| crystal | space group | case | lab value | functional | calculated largest energy gap near the Fermi level [eV] | calculated gap between the highest occupied and lowest unoccupied levels [eV] |
|---|---|---|---|---|---|---|
| Sc4GaAl3N8 | Cm | - | - | RS-DDH | 4.038 | 4.038 |
| MgCdHg2Se4 | I-42m | Bi substituting for Hg, 25% Bi | - | r2SCAN meta-GGA | 0.736 | 0.000 |
| wurtz-stannite Ag2CdGeS4 | - | substitutional Te impurity at the S site (site 1 of 3), sublattice concentration 1/16 | undoped Ag2CdGeS4 (Pna21): optical gap 2.32 eV (at an unstated temperature, by diffuse reflectance spectroscopy) | HSE06 hybrid DFT | 1.441 | 1.441 |
| Cd4Hg3ZnS8 | Pm, no. 6 | substitutional In impurity at the Hg site (site 3 of 3), 16.7% In doping | - | HSE06 hybrid DFT | 1.286 | 0.000 |
| Cs2TeO3 | P3, no. 143 | - | - | HSE06 hybrid DFT | 4.725 | 4.725 |
| KAgC2 | P4/mmm, no. 123 | neutral native K interstitial, supercell of 32 atoms | - | HSE06 hybrid DFT | 3.151 | 0.000 |
| In2Al5Sb7 | Imm2, no. 44 | substitutional Ge impurity at the Sb site (site 1 of 4), sublattice concentration 1/14 | - | DFT (PBEsol) | 0.652 | 0.000 |
| Cd5Hg2Se7 | P1 | - | - | MS-B86bl | 0.329 | 0.329 |